Computed values

tetragonal tungsten monoboride; DFT (PBEsol); volume: 10.3 Å3/atom; vs experimental value: volume 10.27 Å³/atom (diffraction)
aurous bromide in P4$_2$/ncm; PET-OMat-S+D3(BJ) (machine-learned potential); volume: 27.2 Å3/atom; vs experimental value: volume 28.02 Å³/atom (diffraction)